Calculations on Nb$_{3}$WO$_{8}$ [P2/m] (at a pressure of 10 GPa) with DFT (PBE) yield a longest distance from O to its first shell of neighbours of 2.071 Å and a change in volume of -3.675 %.
Calculations on B1 lithium hydride with MACE-MPA-0 (machine-learned potential) (remark: without LO-TO splitting) yield a highest zone-center phonon frequency of 666 cm-1. Experiment gives it a highest zone-centre phonon of 592.4 cm⁻¹.
Calculations on AlPt [P2$_{1}$3] (lattice parameters set to MgPt values) with DFT (PBEsol) yield a mean distance to the nearest neighbour of 2.672 Å and a mean distance from the Al site to its 7 nearest neighbours of 2.690 Å.
Calculations on PtAu [P4/mmm] (biaxial ε$_{∥}$ = -1%, (110) plane) with PBEsol+SOC yield a density of states within about 0.2 eV of the Fermi level of 0.746 states/eV per atom and a mean Fermi velocity of 5.066 10⁵ m/s.
Calculations on Ca$_{2}$ScNbO$_{6}$ [P4/mmm] (lattice parameters set to Sr$_{2}$ScNbO$_{6}$ values) with PW91 yield a calculated smallest direct gap of 1.450 eV.
Calculations on Ga$_{3}$AsSb$_{2}$ [P3m1] (biaxial ε$_{∥}$ = +1%, (0001) plane) with MS2 (remark: doubtful) yield a density of states within about 0.2 eV of the Fermi level of 0.024 states/eV per atom.
With PBEsol0, we obtain for K$_{2}$CuAs [Cmcm] (at a pressure of 1.5 GPa) a calculated smallest direct gap of 2.697 eV.
Calculations on yttrium antimonide [Fm$\bar{3}$m] (lattice parameters set to ScSb values) with PET-OMAD-S (machine-learned potential) (remark: without LO-TO splitting) yield a highest zone-center phonon frequency of 215 cm-1.
With optB86b-vdW, we obtain for OsBC [P6$_{3}$mc] a density of states within about 0.2 eV of the Fermi level of 0.496 states/eV per atom.
Calculations on Ti2WMoSi4 [Pmm2] with DFT (PBEsol) yield a lowest optical phonon at the zone centre (negative if imaginary) of 111.3 cm⁻¹.
With DFT (PBE), we obtain for InGaAs$_{2}$ [R3m] (lattice parameters set to InGaSb$_{2}$ values) a mean distance to the nearest neighbour of 2.729 Å and a mean distance from the As site to its 4 nearest neighbours of 2.787 Å.
Calculations on Ca$_{2}$MnFeSi$_{2}$ [P$\bar{4}$m2] (shear strain of +6.75% between the [001] and [100] directions) with DFT (PBEsol) yield a density of states within about 0.2 eV of the Fermi level of 0.658 states/eV per atom, a spin polarisation near the Fermi level of -12.51 %, a largest spin moment on one atom of 2.054 μB, an energy relative to the unstrained cell of 11.57 meV/atom and a shear stress of 2.815 GPa.
Calculations on hafnia [P4$_{2}$/nmc] with PBE+U yield a lowest optical phonon at the zone centre (negative if imaginary) of -33.99 cm⁻¹.
Calculations on Ga4 S2 Se1 Te1 [P3m1] with GW (G0W0@PBE) yield a calculated smallest direct gap of 1.080 eV.
With PET-OMat-S+D3(BJ) (machine-learned potential), we obtain for NaRuO2 [R-3m] a lowest optical phonon at the zone centre (negative if imaginary) of 180.7 cm⁻¹.
Calculations on CdHg$_{2}$Zn$_{2}$S$_{5}$ [Imm2] (biaxial ε$_{∥}$ = +1.5%, (010) plane) with r2SCAN meta-GGA yield a volume of 23.5 Å³/atom.